Within rev-vdW-DF2, C15 ZrZn2 (Fd-3m) is found to have a volume of 16.5 Å³/atom. Experiment gives it a volume of 16.86 Å³/atom (diffraction).
Within DFT-PBE, ThSi$_2$ (P6/mmm) is found to have a volume of 20.5 Å³/atom. As measured, ThSi2 (P6/mmm) has a volume of 20.38 Å³/atom (diffraction).
Within DFT (LDA), gupeiite (Fe$_3$Si) is found to have a volume of 10.2 Å³/atom. In the lab, it shows a volume of 11.34 Å³/atom (diffraction).
TiOCl (Pmmn) was studied in PBE0, where its volume equals 19.2 Å³/atom. When it is measured, the volume is 17.14 Å³/atom (diffraction).
tetragonal KN$_3$ was studied in revPBE, where its volume equals 19.2 Å³/atom. In the lab, it shows a volume of 16.62 Å³/atom (diffraction).
RbBiGeS4 (P21/c) was studied in DFT-PBE, where its volume equals 29.2 Å³/atom. As measured, RbBiGeS4 (P21/c) has a volume of 27.41 Å³/atom (153 K, diffraction).
CsGdHgSe$_3$ (Cmcm) was studied in DFT-PBE, where its volume equals 33.3 Å³/atom. When CsGdHgSe3 (Cmcm) is measured, the volume is 31.44 Å³/atom (153 K, diffraction).
Within OFR2, HoAu$_2$ (I4/mmm) is found to have a volume of 20.0 Å³/atom. Measurements on it find a volume of 20.15 Å³/atom (diffraction).